Calculated properties

When Ge substituting for In (site 1 of 2) in magnesium indium selenide (MgIn2Se4) (space group I-4, no. 82) (1 in every 10 substituted) is calculated with MGGAC, the total magnetization of the cell is 0.993 Bohr magnetons and the highest spin moment of any atom is 0.176 Bohr magnetons.
We ran optPBE-vdW on RhPd4Ni4 (space group I4/mmm, no. 139) and found that its density of states within about 0.2 eV of the Fermi energy is 1.433 states/eV per atom, its spin polarisation of the electronic states near the Fermi level is -63.72 % and its highest spin moment of any atom is 0.922 Bohr magnetons.
We ran TM on a sheet of Zr3S2Se4 (space group C2/m) (2 layers) and found that its VBM depth below vacuum is 5.8 eV.
When WO3 (P21/c) is measured, a = 7.297, b = 7.528, c = 7.68 Å (monoclinic, powder, P21/n setting, XRD Rietveld refinement, on the paper's own axes). We ran r2SCAN on monoclinic tungstia (space group P21/c, no. 14) and found that its cell length a is 7.627 angstrom, its unit-cell parameter b is 7.398 angstrom, its c lattice constant is 10.70 angstrom and its lattice parameter β (conventional cell) is 134.4 degrees.
We ran rev-vdW-DF2 on vanadium substituting for Ti in TiMoS4 (space group P-6m2, no. 187) (1 in every 4 substituted) and found that its cell length a is 3.221 angstrom, its c lattice constant is 12.09 angstrom, its mean dopant-site bond length (CN = 6) is 2.361 angstrom and its atomic volume change ΔΩ/Ω0 is -1.388 %.
We ran PBEsol on Nb substituting for Bi (next to 3 S) in sulphotsumoite (Bi3Te2S) (1 in every 18 substituted) (remark: doubtful: it includes the strain energy of another functional's geometry) and found that its ΔE_sub is -0.2 eV.
We ran r2SCAN on Ru substituting for Sr (4-fold site) in strontium hafnium oxide (SrHfO3) (space group Cmcm, no. 63) (1 in every 8 substituted) and found that its total magnetization of the cell is 4 Bohr magnetons and its highest spin moment of any atom is 2.810 Bohr magnetons.
We ran r2SCAN on HgZn3Se4 (space group P3m1) and found that its effective mass of electrons is 0.09 m_e.